Computed values

Calculations on Ti6InBi in P-6m2, #187 with MS-PBEl yield a computed band gap of 0.00 eV.
Calculations on Hf2ZrMoC4 in Pmmm, #47 with HISS yield a computed band gap of 0.00 eV.
With DFT-LDA, we obtain for MnFe2Ni in I4/mmm (+1% biaxial strain in the (001) plane) (remark: doubtful) a computed band gap of 0.00 eV.
With DFT (r2SCAN), we obtain for MgSiO3 post-perovskite in Cmcm, #63 (+2% uniaxial strain along [010]) a computed band gap of 5.82 eV. In experiments on unstrained MgSiO3 (enstatite, Pbca), the band gap is 8.8 eV (300 K, normal-incidence specular reflectance).
With rMS-RPBEl, we obtain for Ta2TiSi2C5 in P3m1 a computed band gap of 0.00 eV.
Calculations on Sr3PbS4 in P4/mmm, #123 with hybrid DFT (HSE06) yield a computed band gap of 1.96 eV.
Calculations on SnB2O3Cl2 in P31m, #157 with RS-DDH+SOC yield a computed band gap of 4.00 eV.
Calculations on K6Au2IBr3 in C2, #5 with hybrid DFT (HSE06) yield a computed band gap of 3.81 eV.
Calculations on Al2S3 in Imm2 with GLLB-SC yield a computed band gap of 4.06 eV. In the lab, Al2S3 (wurtzite) shows a band gap of 4.1 eV (298 K).
With hybrid DFT (HSE06), we obtain for K2Na2SSe in P4mm, #99 a computed band gap of 3.18 eV.
With hybrid DFT (HSE06), we obtain for Pb4CdSnS6 in P-3m1, #164 a computed band gap of 0.76 eV.
Calculations on GaAlB2P4 in Amm2 (on the lattice of GaAlB2As4) with HISS+SOC yield a computed band gap of 2.02 eV.
With hybrid DFT (HSE06), we obtain for RbCdInCl6 in P312, #149 a computed band gap of 5.04 eV.
With DFT-LDA, we obtain for MgGeN2 in P63/mmc, #194 a computed band gap of 0.30 eV. When MgGeN2 (Pna21) is measured, the band gap is 4.28 eV (film, optical transmittance).
With DFT (PBEsol), we obtain for Mg3Be2CdTe6 in Cm, #8 a computed band gap of 2.07 eV.
Calculations on Ba3SrN4Cl2 in P1, #1 with DFT-LDA yield a computed band gap of 0.00 eV.
With hybrid DFT (HSE06), we obtain for Ta2TiCo9 in P-3m1, #164 (-3% biaxial strain in the (0001) plane) a computed band gap of 0.00 eV.
With GW (G0W0 from r2SCAN), we obtain for PbMgSSe in P-4m2 (on the lattice of CdMgSSe) a computed band gap of 0.91 eV.
Calculations on VTaNbC3 in P4mm, #99 with SOGGA yield a computed band gap of 0.00 eV.
Calculations on ordered Ta0.5Nb0.5As2 in P1, #1 with HISS yield a computed band gap of 0.00 eV.
With HISS, we obtain for AlZn3 in R-3m, #166 a computed band gap of 0.00 eV.
With hybrid DFT (HSE06), we obtain for W2RuNi in Pmm2, #25 a computed band gap of 0.00 eV.
With HISS, we obtain for CaZnW2O8 in I-4, #82 a computed band gap of 5.21 eV.
Calculations on niggliite (PtSn) with HISS yield a computed band gap of 0.00 eV. Measurements on it find a band gap of 0 eV (B8_1, a metal, no gap).
Calculations on SbGaO2S in P4mm, #99 with hybrid DFT (HSE06) yield a computed band gap of 1.80 eV.
Calculations on K2Li2PtO4 in C2/m, #12 (+0.5% uniaxial strain along [001]) with DSH yield a computed band gap of 4.83 eV.
Calculations on MgTiN2 in I41/amd, #141 (on the lattice of MgTaN2) with MN15-L yield a computed band gap of 0.39 eV.
Calculations on Sc2RuNi in P4/mmm, #123 with BEEF-vdW yield a computed band gap of 0.00 eV.
With r2SCAN+D3(BJ), we obtain for A-type Y2O3 (+1.8% shear strain between [0001] and [11-20]) a computed band gap of 4.70 eV. Experimentally, unstrained Y2O3 (Ia-3) has a band gap of 5.6 eV (approximate value).
With DFT-LDA, we obtain for B3P2Sb in P3m1, #156 a computed band gap of 0.00 eV.
Calculations on Nb2MoO8 in P1, #1 (+0.8% biaxial strain in the (001) plane) with hybrid DFT (HSE06) yield a computed band gap of 3.38 eV.
With r2SCAN+rVV10, we obtain for Ca2SnO4 in Pbam (-3% biaxial strain in the (001) plane) a computed band gap of 3.52 eV. When unstrained Ca2SnO4 (Pbam) is measured, the band gap is 5.05 eV.